Simulation summary

Crystal	Symmetry	Case	Functional	Remark	Result	experiment
Co7NiSi16	Fm-3m	-	r2SCAN meta-GGA	-	mean energy of a set of vacancies 1.87 eV	-
MgN2Zr	I41/amd	start: r²SCAN	GW (G0W0 from r2SCAN)	-	calculated band gap 1.60 eV	-
TiTe4	P4/mcc	(210) surface	r2SCAN meta-GGA	-	work function 4.52 eV	-
CuInY	P-62m	(11-21) facet	r2SCAN meta-GGA	-	adsorption energy of whole CO2 in r2SCAN -2.34 eV	-
ErO9V3	C2/c	-	r2SCAN meta-GGA	4f moments left out	net moment 0.00 μB per atom	-
BeHg4Se5	I-4	-	r2SCAN+rVV10	-	elongation of the equilibrium shape 1.157; flatness of the equilibrium shape 1; share of the equilibrium shape on its main form of face 56 %; mean surface energy of the equilibrium shape 0.35 J/m²; formation energy of a 5 nm particle -0.283 eV per atom; sphericity of the equilibrium shape 0.92	-
La2Pt4AlSi3	P-4m2	-	r2SCAN meta-GGA	-	bulk modulus 148 GPa	-
K2MgHfO4	P2/m	neutral O vacancy	r2SCAN meta-GGA	-	change of the net moment by a vacancy 0.00 μB	-
Mg3InGaO6	R3m	element: Ga	GIPAW in r2SCAN-L, on the structure from r2SCAN	-	mean shift of ⁷¹Ga 158 ppm; largest span of ⁷¹Ga's shielding 55 ppm	-
clinopyroxene MgGeO3	C2/c	-	r2SCAN meta-GGA	-	calculated band gap 3.33 eV	MgGeO3 (Pbca): optical gap 5.68 eV (polycrystal, 295 K, diffuse reflectance)
Cu2Ni3Se8	C2/m	-	r2SCAN+rVV10	-	energy of formation -0.26 eV per atom	-
CdZnGe2As4	I-4	-	HSE06 hybrid DFT	-	net moment 0.00 μB per atom	-
Ho2PSe	Pmmn	-	r2SCAN meta-GGA	-	energy of formation -2.02 eV per atom	-
Ge6Ru7Th4	Im-3m	(111) facet	RPBE	-	adsorption energy of whole N2 in RPBE -0.28 eV	-
Cl6Cs2Zr	Fm-3m	-	an optimally tuned hybrid (PBE-based, with a spin-orbit correction)	-	calculated excess of the least direct gap over the band gap, by the optimally tuned hybrid 0.00 eV	-
Na2ZnS2	Ibam	-	r2SCAN meta-GGA	-	volume 20.7 Å³ per atom	-